{"compound": "Hg4Se3S", "space_group": "Cm, #8", "method": "MACE-MPA-0 (machine-learned potential)", "volume [Å^3/atom]": 30.1}
{"compound": "YSeF", "space_group": "P4/nmm, #129", "method": "HSE", "volume [Å^3/atom]": 17.6, "observed": "YSeF (Pnma): volume 21.28 Å³/atom (diffraction)"}
{"compound": "Zr2CoGa", "space_group": "P2_1/m, #11", "method": "r²SCAN", "volume [Å^3/atom]": 17.9}
{"compound": "KNaCu2S2", "space_group": "Imm2, #44", "method": "HSE", "volume [Å^3/atom]": 20.3}
{"compound": "Ag4Au4Ga2Sb", "space_group": "C2/m, #12", "method": "r2SCAN-L", "volume [Å^3/atom]": 18.6}
{"compound": "La3Y3P2S4", "space_group": "Cm, #8", "method": "r²SCAN", "volume [Å^3/atom]": 24.0}
{"compound": "Hf2NbTe2", "space_group": "I4/mmm, #139", "method": "rev-vdW-DF2", "volume [Å^3/atom]": 23.7}
{"compound": "Co3AlSi5", "space_group": "C2/c, #15", "method": "GGA-PBEsol", "volume [Å^3/atom]": 12.8}
{"compound": "Ta4Nb4Cr12CoNi3", "space_group": "C2/m, #12", "method": "GGA-PBEsol", "volume [Å^3/atom]": 13.2}
{"compound": "VAgAl2", "space_group": "P4/mmm, #123", "method": "r2SCAN+D3(BJ)-ATM", "volume [Å^3/atom]": 15.0}
{"compound": "Y2InSn2", "space_group": "P4/mbm, #127", "method": "PET-OMat-S (machine-learned potential)", "volume [Å^3/atom]": 27.2}
{"compound": "V16AlIn", "space_group": "C2/m, #12", "method": "GGA-PBEsol", "volume [Å^3/atom]": 13.6}
{"compound": "YRh2Sn", "space_group": "I4/mmm", "method": "GGA-PBEsol", "volume [Å^3/atom]": 17.6}
{"compound": "Cd8MgSnS2Te4Se4", "space_group": "P2/m, #10", "method": "PET-OMat-S (machine-learned potential)", "volume [Å^3/atom]": 25.5}
{"compound": "BaRa3Te4", "space_group": "Pm-3m", "method": "r2SCAN+rVV10", "volume [Å^3/atom]": 46.1}
{"compound": "La4PtNi2Pd", "space_group": "Pmm2, #25", "method": "GGA-PBEsol", "volume [Å^3/atom]": 23.2}
{"compound": "GdAg2", "space_group": "I4/mmm", "method": "MACE-MPA-0 (machine-learned potential)", "volume [Å^3/atom]": 22.2, "observed": "volume 21.84 Å³/atom (diffraction)"}
{"compound": "InGa5Te4S2", "space_group": "Cm, #8", "method": "r2SCAN+D3(BJ)", "volume [Å^3/atom]": 28.6}
{"compound": "ZrAgAl", "space_group": "Cmcm, #63", "method": "PET-OMAD-S (machine-learned potential)", "volume [Å^3/atom]": 18.0}
{"compound": "TiV3In2", "space_group": "Amm2, #38", "method": "HSE", "volume [Å^3/atom]": 16.3}
{"compound": "ScTaAu8", "space_group": "P4/m, #83", "method": "HISS+SOC", "volume [Å^3/atom]": 17.2}
{"compound": "LaPd4Sn2", "space_group": "I4/mcm, #140", "method": "PET-OMat-S (machine-learned potential)", "volume [Å^3/atom]": 20.4}
{"compound": "Cu3Al4", "space_group": "R-3m", "method": "EAM (force field)", "volume [Å^3/atom]": 13.3}
{"compound": "Ti2CoPd", "space_group": "P4/mmm", "method": "r²SCAN", "volume [Å^3/atom]": 14.4}
{"compound": "PdCuO2", "space_group": "R-3m, #166", "method": "CHGNet 0.3.0 (machine-learned potential)", "volume [Å^3/atom]": 11.6}
{"compound": "CsO4I", "space_group": "I4_1/amd, #141", "method": "MACE-MPA-0 (machine-learned potential)", "volume [Å^3/atom]": 25.2, "observed": "CsO4I (Pnma): volume 21.20 Å³/atom (diffraction)"}
{"compound": "AsSCl", "space_group": "P3m1, #156", "method": "MACE-MPA-0+D3(BJ) (machine-learned potential)", "remark": "doubtful: it relaxed to a cell whose proportions differ from the given one's by over 8%", "volume [Å^3/atom]": 24.6}
{"compound": "AuSn", "space_group": "Pnma", "method": "r²SCAN", "volume [Å^3/atom]": 22.0, "observed": "AuSn (P63/mmc): volume 22.35 Å³/atom (diffraction)"}
{"compound": "Ru5Ir4", "space_group": "I4/mmm, #139", "method": "GGA-PBEsol", "volume [Å^3/atom]": 13.6}
{"compound": "SnGe", "space_group": "Cm", "method": "r²SCAN", "volume [Å^3/atom]": 28.8}
{"compound": "NbIr", "space_group": "Pmma, #51", "method": "PET-OMAD-S (machine-learned potential)", "volume [Å^3/atom]": 15.6, "observed": "NbIr (P4/mmm): volume 15.66 Å³/atom (diffraction)"}
{"compound": "InSb2O4Cl", "space_group": "P4/mmm", "method": "r²SCAN", "volume [Å^3/atom]": 15.1}